Computed values

NbMnP (niobium manganese phosphide) (Pnma), -3% uniaxial strain along [010] by DFT (PBE) → volume per atom 13 A^3/atom
Mn-Fe-Pt-Zn compound Mn2FePtZn4 (Pmmm), +2% uniaxial strain along [100] by DFT (PBEsol) → maximum first-shell Pt–neighbour separation r_max 2.758 Å, average strain perpendicular to the loading direction -0.732 %
4H-Ag, started as P63/mmc by GFN1-xTB (tight binding) → volume per atom 19 A^3/atom; vs lab value: volume 18.04 Å³/atom (diffraction)
orthorhombic ZnSiN2 (Pna21), +0.8% biaxial strain in the (010) plane by DFT (r2SCAN) → volume per atom 10 A^3/atom
WCoGe2Si2 (P4/mmm) by DFT (PBEsol) → D_calc 9.188 g cm⁻³, average nearest-neighbour interatomic distance 2.506 Å, unit-cell parameter a 3.233 Å, c-axis lattice parameter 7.682 Å, mean bond length between the Co site and its 10 nearest neighbours 2.572 Å
KLaHfO4 (P4/nmm) by revPBE → formation enthalpy -3.0 eV atom⁻¹
PbFe2HfO6 (lead iron hafnium oxide) (R32) by RPBE → calculated energy band gap 0.0 eV
Fe5Ni3 (Cmmm) by DFT (PBE) → volume per atom 12 A^3/atom
hcp Hf (P63/mmc) by DFT (PBE) → volume per atom 23 A^3/atom; vs lab value: volume 22.38 Å³/atom (diffraction)
wurtzite AlP (P63mc), on the lattice of GaP by HSE06@PBE → calculated smallest direct gap 3.190 eV; vs lab value: unstrained AlP (F-43m): smallest direct gap 3.6 eV (298 K, at zone centre)
Na4PNF2 (P3m1), at 6 GPa by LAK → calculated energy band gap 0.0 eV
Bi2Te2Se, sheet, +0.8% biaxial strain in its plane by DFT (PBEsol) (remark: doubtful: the k-points may have missed a band edge, or a crossing of bands) → ionization potential 5.5 eV
InAg7S4 (indium silver sulfide) (C2/m) by DFT (LDA) (remark: doubtful: the gap is so narrow that the bands may be inverted) → harmonic mean of the directional hole effective masses 0.540 m_e
HfNbP2 (hafnium niobium phosphide) (P-6m2), +0.75% uniaxial strain along [1-100] by DFT (PBE) → DOS near E_F (about ±0.2 eV) 0.423 states/eV per atom
O3-KCrS2, spins alternating (10-11) planes by DFT (PBE) → maximum site-projected spin moment 2.832 μB, energy relative to the FM-initialized state 40.06 meV per Cr atom; vs lab value: KCrS2 (R-3m): ordered moment 3.04 μB (powder, for Cr, neutron diffraction)
Ru-Rh-Al compound RuRhAl2 (Pm) by DFT (PBE) → DOS near E_F (about ±0.4 eV) 0.355 states/eV per atom, relative energy vs. the P2/m polymorph -2.95 meV per atom